First-principles data

PBE+D3(BJ) run on 4H-silicon carbide finished: cell volume per atom = 10.3 Å³/atom; vs observed: SiC (R3m): volume = 10.33 Å³/atom (diffraction)
GFN1-xTB (tight binding) run on GeSi2N4 [R3m] finished: cell volume per atom = 9.4 Å³/atom
DFT (r2SCAN) run on YIn₃N₄ [Pm-3m] finished: cell volume per atom = 13.2 Å³/atom
PET-MAD-S 1.6 (machine-learned potential) run on Cd2InN [Cmcm] (remark: doubtful: it relaxed to a cell whose proportions differ from the given one's by over 8%) finished: cell volume per atom = 19.1 Å³/atom
DFT-PBEsol run on In₂GaAsSb₂ [C2], C2 site ordering, fraction of unlike pairs = 56% finished: cell volume per atom = 24.6 Å³/atom
DFT-PBE run on wurtzite zinc selenide finished: cell volume per atom = 24.3 Å³/atom; vs observed: volume = 22.39 Å³/atom (diffraction)
DFT-PBE run on Ba2SrHfTi2O9 [Cmmm] finished: cell volume per atom = 13.4 Å³/atom
DFT-PBE run on Cs₂PtC₂ [P-3m1] finished: cell volume per atom = 30.2 Å³/atom; vs observed: volume = 28.71 Å³/atom (diffraction)